Calculated properties

compound & symmetry & case & functional & atomic volume [Å3/atom] & lab value \\
\hline
TaO & Pm-3m & - & DFT-LDA & 12.0 & TaO (Fm-3m): volume = 10.50 Å³/atom (diffraction) \\
fcc Au & - & at p = 8 GPa & PBE+D3 & 16.4 & Au (Fm-3m) at ambient pressure: volume = 16.96 Å³/atom (diffraction) \\
Rh & Fm-3m & at 10 GPa & GFN1-xTB (tight binding) & 13.6 & Rh (Fm-3m) at ambient pressure: volume = 13.75 Å³/atom (diffraction) \\
Cu2AgGe & Fm-3m & - & AM05 & 14.0 & - \\
wurtzite BP & - & - & RPBE & 12.0 & BP (F-43m): volume = 11.77 Å³/atom (diffraction) \\
Zn3MgLi4As4 & P-43m & - & PET-OMAD-S (machine-learned potential) & 17.6 & - \\
Ti2CAl MAX phase & P63/mmc & - & GGA-PBE & 14.0 & - \\
AlSc2N3 & P-3m1 & (10-10) in-plane biaxial strain of +1% & GGA-PBEsol & 10.4 & - \\